We ran DFT (r2SCAN) on CrAgOF3 in P21 and found that its total magnetic moment per atom is 0.33 Bohr magnetons per atom.
We ran DFT-PBEsol on TiSi2O6 in C2 (+1% biaxial strain in the (100) plane) (remark: doubtful) and found that its electron effective mass is 5.06 m0.
When IrLaSi3 in I4mm ((110) in-plane biaxial strain of -2.25%, no out-of-plane cell relaxation) is calculated with DFT (r2SCAN), the avg. NN distance rNN is 2.505 Å, the shortest center-to-vertex distance in the Si coordination polyhedron is 2.349 Å and the longest Si bond length in the first coordination shell is 2.549 Å.
We ran PET-MAD-S 1.6 (machine-learned potential) on C40 chromium disilicide (ε_[0001] = -2.4%, uniaxial) and found that its energy relative to the unstrained structure is 7.707 meV atom⁻¹ and its stress along the uniaxial loading direction (positive for tension) is -9.215 GPa.
We ran PET-OMAD-S (machine-learned potential) on C15 Al2Ca in Fd-3m (biaxially strained by +3% in the (001) plane) and found that its V/N is 21.5 Å^3/atom. As measured, unstrained Al2Ca (Fd-3m) has a volume of 21.49 Å³/atom (diffraction).
When CaAl2ZrO6 in I-42m is calculated with DFT-PBE, the electron effective mass is 1.19 m0.
When Ir3Gd in R-3m is calculated with SCAN, the total magnetic moment per atom is 1.75 Bohr magnetons per atom.
When InGa3O6 in Cm is calculated with HSE06@PBE, the calculated smallest valence-to-conduction band gap at the same k-point is 3.340 eV. Experiment gives In0.5Ga1.5O3 (alloy, monoclinic beta-Ga2O3 type (dominant), C2/m) a band gap of 4.55 eV (film).
When ReWO6 in P4/mmm ((001) in-plane biaxial strain of +1.5%, no out-of-plane cell relaxation) is calculated with DFT-PBEsol, the density of states within about 0.2 eV of the Fermi energy is 0.174 states/eV per atom.
When ReMo2WS8 in P3m1 is calculated with PBE+D3(BJ), the V/N is 17.2 Å^3/atom.
When Al2Co in P-3m1 (P = 2 GPa) is calculated with DFT-PBEsol (remark: without LO-TO splitting), the maximum zone-center phonon frequency (no LO-TO splitting) is 360 cm-1.
We ran PET-OMAD-S (machine-learned potential) on Na2PtO2 in Immm (+0.5% uniaxial strain along [001]) and found that its V/N is 13.7 Å^3/atom. When unstrained Na2PtO2 (Immm) is measured, the volume is 13.71 Å³/atom (diffraction).
We ran hybrid DFT (HSE06) on Cd2SeTe in P3m1 (biaxially strained by +3% in the (0001) plane) and found that its calculated E_gap is 1.06 eV.
When ilmenite-type zinc metastannate (biaxially strained by +1.5% in the (0001) plane) is calculated with HSE06@PBE, the calculated smallest valence-to-conduction band gap at the same k-point is 3.203 eV. In experiments on unstrained ZnSnO3 (R-3), the band gap is 3.7 eV (powder, optical absorption).
When VHfO4 in Cmmm is calculated with DFT (r2SCAN), the highest spin magnetic moment among all atomic sites is 1.031 Bohr magnetons.
When yttrium niobate (YNbO4) in P2/c (relaxed from the Pc structure) is calculated with DFT-PBE, the formation energy is -3.21 eV per atom.
When TiZrHfN3 in C2/m is calculated with DFT (r2SCAN), the formation energy is -1.89 eV per atom.
When Cu2FCl in P4/mmm (P = 4 GPa) is calculated with DFT-PBEsol, the V/N is 12.8 Å^3/atom.
We ran r2SCAN+D3(BJ) on α-lithium aluminate in R-3m and found that its reciprocal of the direction-averaged inverse hole effective mass is 1.752 m0.
When copper thiochromite (CuCr2S4) in Fd-3m (initial space group I41/amd) is calculated with MS2, the total magnetic moment per atom is 0.74 Bohr magnetons per atom. When it is measured, the saturation moment per atom is 0.71 μB (spinel).
We ran DFT-PBEsol on zinc silicon nitride (ZnSiN2) in P3m1 (ε_[0001] = -0.5%, uniaxial) and found that its calculated E_gap is 0.73 eV.
When Nb2CN in P3m1 is calculated with DFT-PBEsol, the formation energy is -0.41 eV per atom.
When IrPt3Si4 in Pm is calculated with DFT (LDA), the V/N is 14.5 Å^3/atom.
When CaCoNiAs2 in I-4m2 is calculated with DFT (r2SCAN), the calculated E_gap is 0.00 eV.